TASK run on InLiNa2Br4Cl2 (space group P1) finished: calculated energy gap = 4.5 eV
rev-vdW-DF2 run on Zr2Hf2CN3 (space group Pmmm) finished: electronic density of states near the Fermi level (within about 0.2 eV) = 0.301 states/eV per atom
r2SCAN+SOC run on ZnPbSe2 (space group Cm) finished: atomic volume = 29 Å^3/atom
MACE-MPA-0 (machine-learned potential) run on Ga2Cu4Ti3 (space group P-62m) (remark: without LO-TO splitting) finished: highest Γ-point phonon frequency = 245 1/cm
GFN1-xTB (tight binding) run on α-Sn (space group Fd-3m), -1% uniaxial strain along [110] finished: total energy per atom referenced to zero strain = 0.580 meV/atom, uniaxial stress (tension positive) = -0.558 GPa
AM05 run on cubic perovskite NbBaO3 finished: electronic density of states near the Fermi level (within about 0.2 eV) = 0.244 states/eV per atom
DFT (LDA) run on In4Ca2S5O3 (space group Cm) (remark: doubtful: it includes the strain energy of another functional's geometry) finished: ΔH_mix relative to CaIn2O4 (Fd-3m) and CaIn2S4 (Fd-3m) = 47.79 meV/atom
AM05 run on sodium disulfide (space group P-1) finished: atomic volume = 25 Å^3/atom [measured: NaS (R-3m): volume 26.23 Å³/atom (diffraction)]
DFT (PBEsol) run on BeK4As2 (space group R-3m) finished: atomic volume = 33 Å^3/atom [measured: volume 34.33 Å³/atom (diffraction)]
LDA+U run on MgMnC2O6 (space group R-3) finished: atomic volume = 9 Å^3/atom
PET-OMAD-S (machine-learned potential) run on Cd4SSe2Te (space group Amm2) finished: formation energy = -0.5 eV atom⁻¹
DFT (r2SCAN) run on HfGeSi2O8 (space group Immm) finished: bulk modulus B0 = 270 GPa
hybrid DFT (HSE06) run on V3Se2 (space group I4/mmm) finished: electronic density of states near the Fermi level (within about 0.2 eV) = 0.414 states/eV per atom
hybrid DFT (HSE06) run on InBaLiSb2 (space group I-4m2) finished: calculated energy gap = 0.5 eV
DFT (PBEsol) run on Pd4SiGe3 (space group Pmm2) (remark: doubtful) finished: electronic density of states near the Fermi level (within about 0.2 eV) = 0.737 states/eV per atom
hybrid DFT (HSE06) run on AuZn3 (space group Pm-3m) finished: electronic density of states near the Fermi level (within about 0.2 eV) = 0.211 states/eV per atom, average vF = 15.02 10⁵ m/s
DFT (PBEsol) run on CdZn4Se4Te (space group Imm2) finished: calculated energy gap = 0.6 eV
LAK run on Ni2AuIn (space group P4/mmm) (remark: doubtful) finished: average vF = 4.079 10⁵ m/s
GW (G₀W₀@r2SCAN) run on indium monotelluride (space group Cm) finished: calculated energy gap = 1.1 eV [measured: InTe (I4/mcm): band gap 0.22 eV (polycrystal, optical absorption)]
DFT (r2SCAN) run on TlMoOCl4 (space group C2), -1.5% equibiaxial strain in (100) finished: largest local spin magnetic moment μ_spin = 0.469 Bohr magnetons
mBEEF run on TlFrIBr (space group P2/m) finished: ΔH_mix relative to FrTlBr2 (R-3m) and FrTlI2 (R-3m) = 13.88 meV/atom
DFT (PBEsol) run on Rb3YI6 (space group R-3) finished: Debye temperature (elastic) = 81.84 K
r2SCAN+SOC run on ZrTaRu2 (space group P4/mmm) finished: formation energy = -0.5 eV atom⁻¹
DFT (r2SCAN) run on AlGa2Y2BAs6 (space group C2) finished: atomic volume = 24 Å^3/atom